KAuPSe3 [C2/m], +2.4% [100] uniaxial strain by ωB97X => calculated smallest direct gap 6.527 eV; vs experimental value: unstrained KAuPSe3 (C2/m): band gap = 1.93 eV (powder, 295 K, diffuse reflectance absorption edge)
CdZn3GeO6 [R3m] by HSE => calculated smallest direct gap 1.289 eV
Li2TaBiO6 [R3] by DD-RSH-CAM => calculated smallest direct gap 3.965 eV, median energy of the optical transitions 8.535 eV
B2NSb, sheet by PBE0@PBE => calculated smallest direct gap 1.544 eV